Calculated properties

formula  symmetry  system  method  remark  net spin moment [μB/atom]  lab value
LaCrGe₃  P6₃/mmc, #194  uniaxially strained by -3% along [112̄0]  GGA-PBE  -  0.27  unstrained LaCrGe3 (hexagonal, P63/mmc): saturation moment per atom 0.25 μB
La2RuScO6  I4/m  -  r²SCAN  -  0.10  -
Hf₂CrN₃  P3̄m1, #164  -  GGA-PBEsol  not the ground state  0.32  -
tetrataenite (FeNi)  -  -  GGA-PBE  -  1.58  Fe0.5Ni0.5 (alloy, Fm-3m): saturation moment per atom 1.65 μB (magnetisation)
Sr₂CrOF₆  Cc, #9  -  PBE+U  -  0.20  -
NiPtF₆  R3̄, #148  -0.75% biaxial strain parallel to (0001)  LDA+U  -  0.25  unstrained NiPtF6 (LiSbF6 type, R-3): saturation moment per atom 0.136 μB (4.2 K, magnetization vs 1/H)
YTiO₃  P6₃/mmc, #194  using the YScO₃ cell parameters  GGA-PBEsol  -  0.04  unstrained YTiO3 (phase not stated): saturation moment per atom 0.168 μB (4.2 K, b and c are easy axes, magnetization)
Cu2TiO4  Fd-3m  at 10 GPa  PBEsol+U  -  0.29  -